Calculated properties

Calculations on rhombohedral Pt3Ti2NiAl9 (space group #146) with DFT-r2SCAN yield a theoretical density of 6.608 g/cm3, a ⟨dNN⟩ of 2.532 Å, a cell length a of 7.403 Å, a lattice constant c of 15.61 Å, an average distance d_avg from Ni to the 11 nearest atoms of 2.670 Å and an average distance d_avg from Ti to the 11 nearest atoms of 2.738 Å.
Calculations on monoclinic fergusonite lutetium orthoniobate with DFT-HSE06 yield a theoretical density of 7.697 g/cm3, a ⟨dNN⟩ of 1.938 Å, a cell length a of 6.990 Å, a b-axis lattice constant of 10.87 Å, a lattice constant c of 5.044 Å and a conventional unit-cell parameter β of 131.7 °. Experiment gives it a = 6.981, b = 10.827, c = 5.041 Å (single crystal, single-crystal X-ray diffraction, on the paper's own axes).